Simulation summary

W₆BaO₁₈ (P6mm) (+3% biaxial strain parallel to (0001)) was studied in DFT-r2SCAN, where its theoretical band gap equals 0.00 eV.
SnGe₉Si₆ (P3m1) was studied in CHGNet 0.3.0 (machine-learned potential), where its volume equals 23.1 Å³/atom.
Mg₃HgS₃Se (P3m1) was studied in DFT-PBEsol, where its density equals 3.858 g/cm³, its mean distance to the nearest neighbour equals 2.478 Å, its lattice constant a equals 4.110 Å, its lattice constant c equals 13.20 Å and its mean distance from the Mg site to its 4 nearest neighbours equals 2.493 Å.
Within PBEsol+D3, ZnBa₂N₂ (I4/mmm) (-2% biaxial strain parallel to (100)) (remark: doubtful: the gap is so narrow that the bands may be inverted) is found to have a mean electron mass of 0.66 m_e.
Within BLYP, α-MoB₂ (P6/mmm) (remark: without LO-TO splitting) is found to have a top optical phonon of 797 cm-1.
HfN (Fm-3m) (on the lattice of TiN) was studied in CHGNet 0.3.0 (machine-learned potential), where its shear modulus (Hill average) equals 121.9 GPa, its Young's modulus (Hill average) equals 345.6 GPa, its elastic constant C11 equals 1159 GPa, its elastic constant C12 equals 462.8 GPa, its elastic constant C44 equals 49.23 GPa and its Poisson's ratio (Hill average) equals 0.417. In experiments on unstrained HfN (cubic, Fm-3m), the Poisson's ratio is 0.25. In experiments on unstrained HfN (rock salt, Fm-3m), the shear modulus is 174 GPa and the Young's modulus is 498 GPa (orientation average from single-crystal elastic constants).
Within rev-vdW-DF2, rock-salt ZnO is found to have a shear modulus (Hill average) of 66.65 GPa, a Young's modulus (Hill average) of 177.4 GPa, an energy relative to the P42/mnm structure of 86.39 meV/atom, a Poisson's ratio (Hill average) of 0.331 and a longitudinal speed of sound in a polycrystal of 6.239 km/s. When ZnO (P63mc) is measured, the shear modulus is 44.2 GPa and the Young's modulus is 123.5 GPa (ceramic, pore-free). When ZnO (hexagonal, P63mc) is measured, the Poisson's ratio is 0.358 (polycrystal, 293 K). When ZnO (hexagonal, point group 6mm, P63mc) is measured, the longitudinal speed of sound is 6400 m/s, or 6.4 km/s (single crystal, extensional mode).
Within SevenNet-l3i5+D3(BJ) (machine-learned potential), monoclinic HfO₂ (P2₁/c) is found to have a volume of 11.5 Å³/atom. Experiment gives HfO2 (P21/c) a volume of 11.53 Å³/atom (diffraction).
Within DFT-PBE, Rb2Al2SO3 (R-3m) is found to have a volume of 20.6 Å³/atom.
Within LAK, CoMn (P4/mmm) is found to have a theoretical band gap of 0.00 eV.
SiSn (Pmma) was studied in DFT-PBE, where its volume equals 27.7 Å³/atom.
Ti₂PbBaO₆ (Amm2) (at p = 6 GPa) was studied in DFT-PBEsol (remark: doubtful), where its hole mass (harmonic mean over directions) equals 0.842 m_e.
Within DFT (LDA), MnS (R3̄m) (+3.6% biaxial strain parallel to (0001)) is found to have a mean electron mass of 0.85 m_e.
Co₂PdPtSi₄ (Pm) (-1% uniaxial deformation along [010]) was studied in MACE-MPA-0 (machine-learned potential), where its volume equals 13.3 Å³/atom.
Within PBE0@PBE, Ge₃Si₃N₈ (C2) (+1.2% biaxial strain parallel to (010)) is found to have a theoretical smallest direct gap of 4.921 eV.
Within DFT-r2SCAN, ZnGeTi₂O₆ (R3) (remark: without LO-TO splitting) is found to have a top optical phonon of 660 cm-1.